According to PBE, Zr₃Ge₃N₈ [R3̄m] has a cell length a of 6.137 Å, a c-axis lattice parameter of 15.56 Å, a density of 5.925 g/cm³ and a mean distance to the closest neighbouring atom of 2.054 Å.

At the r2SCAN level, ZrSe₂ [Pca2₁] (at a pressure of 7.5 GPa) shows a cell length a of 6.621 Å, a b-axis length of 6.217 Å, a c-axis lattice parameter of 6.272 Å, a density of 6.411 g/cm³, a mean distance to the closest neighbouring atom of 2.610 Å and a Se-site bond distance averaged over the first neighbor shell of 2.704 Å. As measured, ZrSe2 (P-3m1) at ambient pressure has a density of 5.47 g/cm³.

At the PBE level, ε-CoSi (under biaxial strain of +0.5% in the (111) plane) shows a cell length a of 4.439 Å, a density of 6.610 g/cm³, a mean distance to the closest neighbouring atom of 2.320 Å, a shortest Si–neighbor distance in the first coordination shell of 2.309 Å, a maximum distance from Si to its first-shell neighbors of 2.757 Å and an ε_⊥ (normal to the (111) plane) of -0.356 %. In the lab, unstrained CoSi (B20, P213) shows a density of 6.5 g/cm³. In the lab, unstrained CoSi (cP8, P213) shows a = 4.45 Å.

At the r2SCAN level, Sn₂Si₃C₄Ge [Cm] (under biaxial strain of +2% in the (001) plane) shows a cell length a of 6.045 Å, a b-axis length of 3.495 Å, a c-axis lattice parameter of 14.34 Å, a density of 4.898 g/cm³, a mean distance to the closest neighbouring atom of 2.029 Å and an ε_⊥ (normal to the (001) plane) of -0.671 %.

According to PBE, WRuO₄ [Cmmm] has a cell length a of 6.812 Å, a b-axis length of 6.905 Å, a c-axis lattice parameter of 2.834 Å, a density of 8.692 g/cm³ and a mean distance to the closest neighbouring atom of 1.977 Å.

According to PBE, Ca₂ScVO₆ [I4/m] (under biaxial strain of +1% in the (001) plane) has a cell length a of 5.500 Å, a c-axis lattice parameter of 7.846 Å, a density of 3.807 g/cm³, a mean distance to the closest neighbouring atom of 2.018 Å, a shortest O–neighbor distance in the first coordination shell of 1.869 Å and a maximum distance from O to its first-shell neighbors of 2.102 Å.

According to PBEsol, rhombohedral CsGeBr3 [R3m] has a cell length a of 7.735 Å, a c-axis lattice parameter of 9.533 Å, a density of 4.490 g/cm³ and a mean distance to the closest neighbouring atom of 2.883 Å. Experimentally, CsGeBr3 (R3m) has a = 7.899, c = 9.998 Å (powder X-ray diffraction).

According to PBEsol, AuCu3-type ScIn₃ (uniaxial strain ε = -2.4% along [111]) has a cell length a of 4.441 Å, a density of 7.385 g/cm³, a mean distance to the closest neighbouring atom of 3.108 Å, a shortest In–neighbor distance in the first coordination shell of 3.108 Å, a maximum distance from In to its first-shell neighbors of 3.173 Å and an average transverse strain of 0.722 %. Experiment gives unstrained ScIn3 (Pm-3m) a = 4.46 Å (diffraction).

According to PBEsol, ZrRuCo5Ge6 [Cmm2] has a cell length a of 4.980 Å, a b-axis length of 8.912 Å, a c-axis lattice parameter of 7.724 Å, a density of 8.938 g/cm³, a mean distance to the closest neighbouring atom of 2.429 Å and a shortest Zr–neighbor distance in the first coordination shell of 2.632 Å.

According to PBEsol, Li₄SrN₂ [I4₁/amd] (under biaxial strain of -1.5% in the (001) plane) has a cell length a of 3.730 Å, a c-axis lattice parameter of 26.87 Å, a density of 2.548 g/cm³, a mean distance to the closest neighbouring atom of 2.038 Å, a shortest Li–neighbor distance in the first coordination shell of 1.869 Å and a maximum distance from Li to its first-shell neighbors of 2.202 Å. As measured, unstrained Li4SrN2 (tetragonal Li4SrN2 type, I41/amd) has a = 3.822, c = 27.042 Å (X-ray diffraction).

At the PBE level, InGa₃O₆ [Cm] (uniaxial strain ε = +0.75% along [010]) shows a cell length a of 12.76 Å, a b-axis length of 3.201 Å, a c-axis lattice parameter of 6.008 Å, a density of 5.833 g/cm³, a mean distance to the closest neighbouring atom of 1.911 Å and a shortest O–neighbor distance in the first coordination shell of 1.844 Å.

At the PBE level, CdZnO₂ [Cm] (uniaxial strain ε = +0.5% along [010]) shows a cell length a of 11.37 Å, a b-axis length of 3.427 Å, a c-axis lattice parameter of 5.998 Å, a density of 6.052 g/cm³, a mean distance to the closest neighbouring atom of 2.052 Å and a shortest O–neighbor distance in the first coordination shell of 1.985 Å.

At the PBE level, YScO₃ [P6₃/mmc] (uniaxial strain ε = +1.6% along [11̄00]) shows a cell length a of 3.620 Å, a c-axis lattice parameter of 12.33 Å, a density of 4.364 g/cm³, a mean distance to the closest neighbouring atom of 2.119 Å, a shortest O–neighbor distance in the first coordination shell of 2.072 Å and a maximum distance from O to its first-shell neighbors of 2.326 Å. As measured, unstrained YScO3 (perovskite, Pnma) has a density of 4.931 g/cm³ (from unit-cell volume).

According to PBE+U, Rb₂Fe₃SnF₁₂ [R3̄m] has a cell length a of 7.486 Å and a c-axis lattice parameter of 19.70 Å.

According to r2SCAN, HfTi3N2 [Pmn21] (-1.2% biaxial strain in the (001) plane) has a cell length a of 3.047 Å, a b-axis length of 9.953 Å, a c-axis lattice parameter of 5.109 Å, a density of 7.504 g/cm³, a mean distance to the closest neighbouring atom of 2.094 Å and a shortest Ti–neighbor distance in the first coordination shell of 2.074 Å.

At the PBE level, In₅Al₃N₈ [P3m1] (under biaxial strain of -1.6% in the (0001) plane) shows a cell length a of 3.341 Å, a c-axis lattice parameter of 22.52 Å, a density of 5.853 g/cm³, a mean distance to the closest neighbouring atom of 2.005 Å, a shortest N–neighbor distance in the first coordination shell of 1.875 Å and a maximum distance from N to its first-shell neighbors of 2.198 Å.

At the PBE level, face-centered cubic Ag shows a cell length a of 4.148 Å, a density of 10.04 g/cm³, a mean distance to the closest neighbouring atom of 2.933 Å, a shortest Ag–neighbor distance in the first coordination shell of 2.933 Å and a maximum distance from Ag to its first-shell neighbors of 2.933 Å. Experiment gives it a = 4.08 Å (cubic, 300 K) and a density of 10.5 g/cm³ (cubic close-packed).

According to PBEsol, Sr₂BiNbO₆ [Pmm2] (at a pressure of 8 GPa) has a cell length a of 4.014 Å, a b-axis length of 7.812 Å, a c-axis lattice parameter of 4.723 Å, a density of 6.425 g/cm³, a mean distance to the closest neighbouring atom of 2.068 Å and a shortest Sr–neighbor distance in the first coordination shell of 2.377 Å.

At the PBEsol level, KLaTi₂O₆ [Amm2] (uniaxial strain ε = +2% along [100]) shows a cell length a of 7.961 Å, a b-axis length of 5.466 Å, a c-axis lattice parameter of 5.466 Å, a density of 5.163 g/cm³, a mean distance to the closest neighbouring atom of 2.097 Å and a shortest Ti–neighbor distance in the first coordination shell of 1.928 Å.

At the PBEsol level, In₃Cu₅O₄ [C2] shows a cell length a of 5.879 Å, a b-axis length of 7.457 Å, a c-axis lattice parameter of 8.675 Å, a density of 6.381 g/cm³, a mean distance to the closest neighbouring atom of 1.940 Å and a conventional unit cell angle β of 96.42 degrees.

According to PBE, ZrP₂ [Pnma] (uniaxial strain ε = +1% along [010]) has a cell length a of 6.490 Å, a b-axis length of 3.556 Å, a c-axis lattice parameter of 8.785 Å, a density of 5.019 g/cm³, a mean distance to the closest neighbouring atom of 2.606 Å and a shortest Zr–neighbor distance in the first coordination shell of 2.712 Å. Experiment gives ZrP2 (Pnma) a = 6.505, b = 3.517, c = 8.757 Å (diffraction, on the paper's own axes). Experiment gives unstrained ZrP2 (Pnma) a density of 5.098 g/cm³ (X-ray).

According to PBE, Ca₂N [R3̄m] (at a pressure of 3 GPa) has a cell length a of 3.542 Å, a c-axis lattice parameter of 18.47 Å, a density of 2.337 g/cm³, a mean distance to the closest neighbouring atom of 2.398 Å, a shortest Ca–neighbor distance in the first coordination shell of 2.398 Å and a maximum distance from Ca to its first-shell neighbors of 2.398 Å. Measurements on Ca2N (anti-CdCl2 type, R-3m) at ambient pressure find a = 3.638 Å.

At the PBEsol level, AlGa₃N₂Sb₂ [Cm] (at a pressure of 3 GPa) shows a cell length a of 11.86 Å, a b-axis length of 3.059 Å, a c-axis lattice parameter of 8.621 Å, a density of 6.262 g/cm³, a mean distance to the closest neighbouring atom of 2.132 Å and a shortest Al–neighbor distance in the first coordination shell of 1.922 Å.

According to PBEsol, Co2PdNi2 [R-3m] (at 20 GPa) has a cell length a of 2.479 Å, a c-axis lattice parameter of 29.89 Å, a density of 10.70 g/cm³, a mean distance to the closest neighbouring atom of 2.390 Å, a shortest Ni–neighbor distance in the first coordination shell of 2.368 Å and a maximum distance from Ni to its first-shell neighbors of 2.479 Å.